Simulation summary

[DFT-r2SCAN] nickel gallium silicide Ni6GaSi in P4/mmm, #123: computed band-gap energy = 0.0 eV
[DFT-HSE06] YAg3P2S8 in C2/c, #15: computed band-gap energy = 3.0 eV
[DFT-r2SCAN] Li2TlBi in Fm-3m: computed band-gap energy = 0.1 eV
[DFT-HSE06] strontium calcium hydride Sr6Ca7H26 in C2/m, #12: computed band-gap energy = 3.0 eV
[DFT-HSE06] ordered Mg0.25Zn0.75S in P-43m, #215: computed band-gap energy = 3.5 eV [experimental value: Mg0.25Zn0.75S (alloy, P63mc): band gap = 3.95 eV (film, 300 K, optical transmission)]
[DFT-r2SCAN] ordered Mg2.75Cd2.25Ni in Cmmm, #65: computed band-gap energy = 0.0 eV
[DFT-HSE06] lithium platinum hydride Li2Pt2H5 in Imma, #74: computed band-gap energy = 0.0 eV
[DFT-HSE06] β-Li3TaO4: computed band-gap energy = 6.2 eV [experimental value: smallest direct gap = 4.85 eV (diffuse reflectance)]
[DFT-r2SCAN] HfPdAl in Amm2: computed band-gap energy = 0.0 eV
[DFT-HSE06] RbHSeO3 in P-1, #2: computed band-gap energy = 5.8 eV
[DFT-r2SCAN] zirconium tantalum carbide ZrTa3C4 in R-3m, #166: computed band-gap energy = 0.0 eV
[DFT-HSE06] gadolinium aluminum oxide Gd3AlO6 in Cmc2_1, #36: computed band-gap energy = 5.8 eV
[DFT-HSE06] potassium aluminum telluride KAlTe2 in I4/mcm, #140: computed band-gap energy = 2.4 eV
[DFT-HSE06] CaCr3O(PO4)3 in P2_1/m, #11: computed band-gap energy = 3.4 eV
[GW (G0W0 from r²SCAN)] marcasite-type RuP2 in Pnnm: computed band-gap energy = 1.0 eV [experimental value: optical gap = 1.0 eV (ceramic, 298 K, approximate, sintered, diffuse reflectance)]
[DFT-HSE06] Sr2Ca2Sb2O in I4/mmm, #139: computed band-gap energy = 1.4 eV